Calculated properties

formula	symmetry	system	functional	remark	result	expt.
Ca₃AsCl₃	No. 221	-	r²SCAN+rVV10	-	net magnetic moment 0.00 μB per atom	-
Zr3SiC2	P63/mmc	-	r²SCAN	-	theoretical band gap 0.00 eV	-
K₂Ge₂O₃	No. 166	-	r²SCAN+rVV10	-	formation energy -1.64 eV per atom	-
HgAs₂O₆	No. 162	-	r²SCAN	-	static dielectric constant 12.7	-
Li₂PbSnS₄ (lithium lead tin sulfide)	No. 121	-	HSE06	-	theoretical band gap 2.89 eV	-
CsGaS₂-mC16	No. 15	-	DD-r²SCANH with spin-orbit coupling	-	theoretical band gap 5.57 eV	-
NaAlSeS	No. 9	-	r²SCAN	-	formation energy -1.32 eV per atom	-
NaBaIrH₆ (sodium barium iridium hydride)	No. 216	-	r²SCAN	-	share of the positive part of the expansion at 300 K that modes with a negative Grüneisen parameter cancel, by r2SCAN 0.0 %	-
B19 TiPd	Pmma	-	r²SCAN	-	width of the hyperbolic range of photon energy 0.00 eV; chroma C* 2; lightness L* 75; redness a* 1; yellowness b* -1; least plasma energy over polarisations 3.80 eV	-
NeCs₂PdI₆	No. 225	element: Cs	PBEsol, harmonic	-	frequency of the lowest optical phonon at the zone's centre by PBEsol (negative if imaginary) 16 cm⁻¹; highest phonon at Γ without the LO shift by PBEsol 214 cm⁻¹; lowest phonon among the waves that double the cell (negative if imaginary) by PBEsol 15 cm⁻¹; most imaginary phonon (negative, or 0 if there is none) by PBEsol 0 cm⁻¹; top of the phonon spectrum by PBEsol 215 cm⁻¹; mean phonon frequency by PBEsol 77 cm⁻¹	-
monoclinic sodium yttrium chloride	-	-	r²SCAN	-	formation energy -2.31 eV per atom	-
corundum-type titanium(III) oxide	-	-	r²SCAN+rVV10	-	volume 10.2 Å³ per atom	volume 10.44 Å³/atom (diffraction)
ScCuAl intermetallic	No. 189	-	PBEsol, quasi-harmonic to first order	-	mean linear thermal expansion at 300 K by PBEsol 11.3 10⁻⁶/K; mean linear thermal expansion from 300 to 1000 K by PBEsol 12.3 10⁻⁶/K; mean Grüneisen parameter at 300 K by PBEsol 1.46	-
IrZn₂ intermetallic	No. 63	-	r²SCAN	-	volume 13.7 Å³ per atom	-
BeB₂Se₄	No. 121	-	HSE06	-	theoretical least direct gap 2.18 eV	-
KSnBr₂F	No. 44	-	r²SCAN+rVV10	-	highest vibration at Γ, without the longitudinal shift 230 cm⁻¹	-
K₂GeCl₄F₂	No. 12	-	r²SCAN	-	electronic permittivity by r2SCAN 2.47	-
KNaSO₄	No. 156	-	r²SCAN	without LO-TO splitting	highest zone-center phonon frequency 1212 cm⁻¹	-
HfZrPdN (hafnium zirconium palladium nitride)	No. 63	-	r²SCAN	-	ratio of the highest to the lowest plasma frequency 1.37	-
CaPbS₂ (calcium lead sulfide)	No. 141	-	vdW-DF-cx	-	net magnetic moment 0.00 μB per atom	-
CsSbO₃	No. 11	-	r²SCAN	-	formation energy -1.66 eV per atom	-
Nb6NiPd	Pm-3	-	r²SCAN+rVV10	-	mean absorption of a small sphere in water from 700 to 1350 nm 2.7 μm² per μm³; mean absorption of a small sphere in water from 400 to 700 nm 9.5 μm² per μm³	-
NbCoP₂ (niobium cobalt phosphide)	No. 194	-	r²SCAN	-	phonon-limited resistivity at 300 K along the best direction 13.58 μΩ cm; ratio of the highest to the lowest resistivity by direction 1.90; phonon-limited resistivity at 77 K by Ziman's formula in r2SCAN 1.67 μΩ cm; rise of the phonon-limited resistivity with temperature at 300 K in r2SCAN 0.41 % per K; Drude lifetime of the electrons at 300 K in r2SCAN 15.9 fs; plasma energy in r2SCAN 3.94 eV	-
LiPd2Be	Fm-3m	-	r²SCAN	-	volume 11.7 Å³ per atom	-